Calculated properties

ZnAl₂(SeO₃)₄ (space group Pc) by HSE06 hybrid DFT -> calculated direct gap Eg^dir 5.52 eV, calculated Eg (with SOC) 5.43 eV
C₂H₁₆B₉N (space group P2₁) by r2SCAN+rVV10 -> calculated direct gap Eg^dir 3.88 eV
HfTeSe (space group C2/m) by HSE06 hybrid DFT -> calculated direct gap Eg^dir 0.57 eV, calculated Eg (with SOC) 0.14 eV, calculated spin-orbit-corrected direct band-gap energy 0.39 eV
Ba2LaBiO6 (space group I4/m) by HSE06 hybrid DFT -> calculated direct gap Eg^dir 3.78 eV, calculated Eg (with SOC) 3.51 eV, calculated spin-orbit-corrected direct band-gap energy 3.83 eV; vs measured: Ba2LaBiO6 (monoclinic double perovskite, C2/m): optical gap = 1.77 eV (powder, diffuse reflectance); Ba2LaBiO6 (phase not stated): optical gap = 1.77 eV (powder, square-root (indirect-type) extrapolation, diffuse reflectance)
Cu2Ta4O11 (space group C2/c) by HSE06 hybrid DFT -> calculated direct gap Eg^dir 2.77 eV, calculated Eg (with SOC) 2.47 eV, calculated spin-orbit-corrected direct band-gap energy 2.72 eV
RhGeRuO₆ (space group P4₂nm) by HSE06 hybrid DFT -> calculated direct gap Eg^dir 1.13 eV
Ho₃GaS₆ (space group Cmc2₁) by HSE06 hybrid DFT (remark: 4f levels left out) -> calculated direct gap Eg^dir 3.08 eV; vs measured: band gap = 3.03 eV (powder, optical absorption edge)
CeYbS₃ (space group Cmcm) by HSE06 hybrid DFT -> calculated direct gap Eg^dir 1.37 eV; vs measured: CeYbS3 (Pnma): optical gap = 1.3 eV (roughly, at an unstated temperature, by diffuse reflectance)
PaH₂Cl₂ (space group R3̄m) by HSE06 hybrid DFT -> calculated direct gap Eg^dir 1.01 eV
TlCaGaO₄ (space group Cmcm) by HSE06 hybrid DFT -> calculated direct gap Eg^dir 2.21 eV, calculated Eg (with SOC) 2.24 eV, calculated spin-orbit-corrected direct band-gap energy 2.24 eV
Cr₃Cl₅F (space group Cmmm) by HSE06 hybrid DFT -> calculated direct gap Eg^dir 3.36 eV
Sr5TaN5 (space group Pbcm) by HSE06 hybrid DFT -> calculated direct gap Eg^dir 2.11 eV, calculated Eg (with SOC) 2.06 eV, calculated spin-orbit-corrected direct band-gap energy 2.11 eV
Mg₂ZnO₃ (space group Cmc2₁) by HSE06 hybrid DFT -> calculated direct gap Eg^dir 4.30 eV, calculated Eg (with SOC) 4.30 eV
CaTi₂O₄ (space group Pnma) by r2SCAN+U -> calculated direct gap Eg^dir 1.43 eV
CdZnSeS (space group P3m1) by HSE06 hybrid DFT -> calculated direct gap Eg^dir 2.24 eV, calculated Eg (with SOC) 2.16 eV; vs measured: Cd0.5Zn0.5S0.5Se0.5 (wurtzite, P63mc): band gap = 2.43 eV (film, 300 K, optical transmission)
HgZnS₂ (space group Pmc2₁) by HSE06 hybrid DFT -> calculated direct gap Eg^dir 1.60 eV, calculated Eg (with SOC) 1.60 eV, calculated spin-orbit-corrected direct band-gap energy 1.60 eV
Ba2ZrSe4 (space group P21/m) by r2SCAN+rVV10 -> calculated direct gap Eg^dir 2.31 eV
MoO₃ (molybdenum trioxide) (space group R3c) by GW (G0W0@r2SCAN) -> calculated direct gap Eg^dir 4.06 eV, quasiparticle weight at the valence band maximum 0.72, Z_CBM 0.77, calculated Eg (with SOC) 3.87 eV, calculated spin-orbit-corrected direct band-gap energy 4.01 eV; vs measured: MoO3 (Pnma): band gap = 2.8 eV (powder, diffuse reflectance); MoO3 (orthorhombic alpha-MoO3, Pnma): smallest direct gap = 3.2 eV (nanostructure, diffuse reflectance spectroscopy)
K2NaAs2 (space group C2/c) by HSE06 hybrid DFT -> calculated direct gap Eg^dir 0.31 eV
C₂₀H₁₈N₈NiS₄ (space group P1̄) by HSE06 hybrid DFT -> calculated direct gap Eg^dir 2.13 eV, calculated Eg (with SOC) 2.06 eV
Er₃SiO₄(SeO₃)₂F (space group Pnna) by HSE06 hybrid DFT (remark: 4f levels left out) -> calculated direct gap Eg^dir 5.76 eV
SrAuScS₃ (space group Pnma) by HSE06 hybrid DFT -> calculated direct gap Eg^dir 0.83 eV, calculated Eg (with SOC) 0.79 eV, calculated spin-orbit-corrected direct band-gap energy 0.79 eV
B6As (space group R-3m) by HSE06 hybrid DFT -> calculated direct gap Eg^dir 3.55 eV, calculated Eg (with SOC) 3.40 eV; vs measured: band gap = 3.47 eV; B6As (R-3m): smallest direct gap = 3.46 eV (film, room-temperature spectroscopic ellipsometry)
Li₂TaN₂F (space group Pmmn) by HSE06 hybrid DFT -> calculated direct gap Eg^dir 2.80 eV, calculated Eg (with SOC) 2.73 eV, calculated spin-orbit-corrected direct band-gap energy 2.80 eV